Simulation summary

According to SCAN, a B dopant on a C site (BC) in ScNbCS (space group R3m) (25% B-doped) has a near-Fermi-level density of states (DOS, window half-width ≈ 0.4 eV) of 0.365 states/eV per atom.
At the DFT (r2SCAN) level, the CoAl₅(0 0 1) surface (space group P2/m) (13.0 Å thick film) shows a calculated band gap of 0.00 eV.
According to optB86b-vdW, a sheet of AlOCl (space group Pmmn) (1 layer) has an E_vac − E_VBM of 7.94 eV.
At the DFT-PBE level, MgHgSi₂S₅O (space group P1) (remark: doubtful: it includes the strain energy of another functional's geometry) shows an E_mix (ref. MgHgSi₂O₆ and MgHgSi₂S₆, both R3) of 75.81 meV per atom.
At the DFT-PBE level, KCrP₂S₇ (space group C2) shows a maximum local spin moment of 2.610 μB.
According to HSE06@PBE, a neutral Se monovacancy (VSe) (site 4 of 4) in MoSSe (space group P3m1) (36-atom supercell) has a calculated max. energy gap near EF of 0.747 eV and a calculated highest occupied to lowest unoccupied eigenvalue gap of 0.747 eV. In the lab, MoSSe (P3m1) shows a band gap of 1.96 eV (film, 1 layer, 13 K, scanning tunnelling spectroscopy).
At the DFT-PBE level, the VOTe(1 0 0) surface (space group Cmmm) (9.6 Å thick film) shows an avg. NN distance rNN of 2.111 Å, a slab thickness between the outermost nuclei of 8.500 Å and a minimum distance between any two atoms of 1.766 Å.
According to DFT-PBEsol, the SrCu₂Sb₂(1 0 0) surface (space group P4/nmm) (9.0 Å thick film) has a calculated band gap of 0.00 eV. When bulk SrCu2Sb2 (P4/nmm) is measured, the band gap is 0 eV (a metal, no gap).
At the B3LYP level, a neutral H vacancy (2-fold site) in MgH2 (space group Imma) (72-atom cell) shows a calculated highest occupied to lowest unoccupied eigenvalue gap of 2.233 eV, a total magnetization of the cell of 1 μB and a maximum local spin moment of 0.022 μB.
According to DFT (r2SCAN), the TiPdSi₂(1 0 0) surface (space group Pmn2₁) (7.8 Å thick film) (remark: doubtful: it includes the strain energy of another functional's geometry) has a surface energy γ of 1.17 J/m^2.
According to HSE06@PBE, the Ga₃AsP₂(1 0 0) surface (space group Cmc2₁) (17.5 Å thick film) has a calculated band gap of 1.90 eV.
According to DFT (r2SCAN), Re₂C (space group P6₃/mmc) has a near-Fermi-level density of states (DOS, window half-width ≈ 0.4 eV) of 0.249 states/eV per atom.
According to r2SCAN+D3(BJ), Sr₂HfSnO₆ (space group I4/m) has an enthalpy of formation of -3.13 eV/atom.
At the Stillinger-Weber (force field) level, HgTe (space group F-43m) shows a cell volume per atom of 33.7 A^3/atom. As measured, it has a volume of 33.70 Å³/atom (diffraction).
According to PW91, the (100) surface of Pt4Pd (space group C2/m) (4.0 Å film) has a work function Φ of 5.56 eV.
According to PBE+D3(BJ), a neutral S monovacancy (v_S) (site 4 of 7) in Mo₃VS₇Se (space group Cm) (24-atom supercell) has an average displacement of first-nearest-neighbor atoms away from the defect site of -0.017 Å and a max. displacement of host atoms of 0.053 Å.